First-principles data

r2SCAN predicts that Br1 I1 O1 Sr2 in Ima2 ((100) plane strained biaxially by -1.5%) has an ε_s of 10.

PBEsol predicts that CdPb2S3 in Immm (-1.6% biaxial strain in the (001) plane) has a wavenumber of the lowest-lying optical phonon at the Brillouin zone centre (negative if imaginary) of 35.31 cm^-1.

r2SCAN predicts that C3 Si2 Ta1 in I-4m2 has a bulk resistivity × MFP, c direction of 33.94 10⁻¹⁶ Ω m².

r2SCAN gives Hf1 Hg1 Se2 in P3m1 a wavenumber of the lowest-lying optical phonon at the Brillouin zone centre (negative if imaginary) of 10.20 cm^-1.

r²SCAN+SOC gives Co4 Si4 Ta1 Zr1 in Cmmm ((001) plane strained biaxially by +0.8%) a V/N of 13 Å^3/atom.

HSE06 predicts that Co2 Sn2 Sr1 in I4/mmm has an elastic stiffness coefficient c33 of 112.8 GPa, an elastic stiffness coefficient c44 of 45.18 GPa, a Poisson's ratio (Voigt–Reuss–Hill average) of 0.242, a longitudinal wave velocity of the polycrystalline aggregate of 4.448 km s⁻¹, an aggregate shear-wave velocity V_S of 2.594 km s⁻¹ and a Θ_D (elastic) of 311.7 K.

PBEsol gives PbSiO₃ (lead metasilicate) in Pm-3m ((001) plane strained biaxially by -4.5%) a calculated lowest direct bandgap of 2.349 eV.

LDA+U gives cubic perovskite strontium ferrate(IV) in Pm-3m (+1.5% uniaxial strain parallel to [001]) a calculated electronic band gap of 0.0 eV. Experimentally, SrFeO3 (Pm-3m) has a band gap of 0.0 eV (film, ellipsometry).